Calculated properties

With DFT-LDA, we obtain for a sheet of Cd2FeCoBr8 a largest spin moment on one atom of 3.537 μB.
Calculations on the (110) face of vanadium nickel silicide (VNiSi) in F-43m, #216 (9.6 Å film) with optB86b-vdW yield a largest spin moment on one atom of 0.000 μB.
With MS2, we obtain for V_Si⁰ (next to 1 Ge and 3 Si) in ordered Si0.875Ge0.125 in P-43m, #215 (32-atom cell) a largest spin moment on one atom of 0.162 μB.
Calculations on the FeMnSSe(11-20) surface in R3m, #160 (3.5 Å film) with WC yield a largest spin moment on one atom of 3.302 μB.
Calculations on In_Mg in sellaite (magnesium fluoride) (1 in 8) with r2SCAN meta-GGA (remark: doubtful) yield a largest spin moment on one atom of 0.178 μB.
With DFT (PBE), we obtain for the (11-20) face of potassium neodymium oxide (KNdO2) in R-3m, #166 (7.2 Å film) a largest spin moment on one atom of 2.824 μB.
Calculations on rhombohedral chromium tribromide with DFT-LDA yield a largest spin moment on one atom of 3.173 μB. Measurements on CrBr3 (R-3) find an ordered moment of 2.83 μB (rhombohedral BiI3 type, for Cr, polarized neutron diffraction).
With rev-vdW-DF2, we obtain for CoNi2Cl5Br in Cm, #8 a largest spin moment on one atom of 2.458 μB and an energy of mixing from Ni3Cl5Br and Co3Cl5Br in the Cm structure of 3.323 meV/atom.
With HSE06 hybrid DFT, we obtain for the NiAs-type chromium monotelluride(11-20) surface in P63/mmc, #194 (8.1 Å film) a largest spin moment on one atom of 3.902 μB.
Calculations on strontium europium magnesium antimonide (SrEuMg4Sb4) in P2/m, #10 with DFT (PBEsol) yield a largest spin moment on one atom of 6.844 μB.
Calculations on Li6CoCl8 in I4/mmm with DFT (PBEsol) yield a largest spin moment on one atom of 2.463 μB.
With DFT (PBEsol), we obtain for the (010) surface of CrMnAs2 in Pmc21 (6.1 Å film) (remark: doubtful) a largest spin moment on one atom of 2.540 μB.
With PW91, we obtain for the R-manganese dioxide(001) surface (9.3 Å film) (remark: not the ground state) a largest spin moment on one atom of 2.808 μB.
Calculations on nickel copper oxide (NiCuO4) in Imma, #74 with r2SCAN meta-GGA yield a largest spin moment on one atom of 0.494 μB.
With r²SCAN+D4, we obtain for the intermetallic EuMg2Bi2(0001) surface in P-3m1, #164 (15.3 Å film) a largest spin moment on one atom of 6.589 μB.
With DFT (PBE), we obtain for Ba4Sn2TiRuO12 in I4/mmm a largest spin moment on one atom of 1.373 μB and an energy of mixing from Ba2SnTiO6 and Ba2SnRuO6 in the P4/mmm structure of -4.510 meV/atom.
Calculations on K_Ba in BaSrCuO2Br in R3m, #160 (1 in 4) with DFT-LDA yield a largest spin moment on one atom of 0.150 μB.
Calculations on Cu2FeGeS4 in Fmm2, #42 with rSCAN yield a largest spin moment on one atom of 3.307 μB. Experimentally, Cu2FeGeS4 (I-42m) has an ordered moment of 3.5 μB (for Fe, 4.2 K, powder neutron diffraction).
Calculations on a neutral F interstitial in AlGaF6 in R-3 (32-atom cell) with DFT (PBE) yield a largest spin moment on one atom of 0.676 μB.
With DFT (PBE), we obtain for Te substituting for Br in KBr in R-3m (under -2.4% of biaxial strain in the (111) plane, 1 in 16) (remark: doubtful) a largest spin moment on one atom of 0.340 μB.
With PW91, we obtain for lithium magnesium manganese oxide (Li2MgMn3O8) in R-3m, #166 a largest spin moment on one atom of 2.820 μB. Experimentally, Li2MgMn3O8 (cation-ordered cubic spinel, P4332) has an ordered moment of 3 μB (powder, for Mn, 1.8 K, SQUID magnetisation isotherm up to 7 T).
With HSE06 hybrid DFT, we obtain for the (010) face of magnesium manganese sulfide (MgMnS2) in Cm, #8 (3.6 Å film) (remark: not the ground state) a largest spin moment on one atom of 4.447 μB.
Calculations on V_Hg⁰ (next to 1 S and 3 Se) in Hg2Zn3S2Se3 in Cm, #8 (30-atom cell) with revPBE yield a largest spin moment on one atom of 0.000 μB.
Calculations on magnesium nickel oxide (Mg3NiO4) in Pm-3m, #221 with DFT (PBEsol) (remark: not the ground state; doubtful) yield a largest spin moment on one atom of 0.311 μB.
Calculations on cesium chromium iron chloride (Cs2CrFeCl6) in C2/m, #12 with LDA+U yield a largest spin moment on one atom of 3.709 μB.
With r2SCAN meta-GGA, we obtain for MnSnAs2O8 in C2/m, #12 a largest spin moment on one atom of 4.530 μB.
With DFT (PBEsol), we obtain for Gd2O2Se in P-3m1 a largest spin moment on one atom of 6.776 μB.
With HSE03, we obtain for a sheet of V2ClF2Br3 a largest spin moment on one atom of 1.566 μB.
With DFT-LDA, we obtain for vanadium tin sulfide (VSnS4) in P2/m, #10 a largest spin moment on one atom of 0.519 μB.
Calculations on Rb2LiFeF6 in P-3m1 with DFT (PBEsol) yield a largest spin moment on one atom of 4.072 μB.
With r²SCAN+D3(BJ), we obtain for Hf4Sn12PS31 in R3m, #160 a largest spin moment on one atom of 0.396 μB.
With DFT (PBE), we obtain for N_O (site 1 of 2) in lithium manganese niobium oxide (LiMnNbO4) in P4322, #95 (1 in 16) (remark: doubtful) a largest spin moment on one atom of 4.380 μB.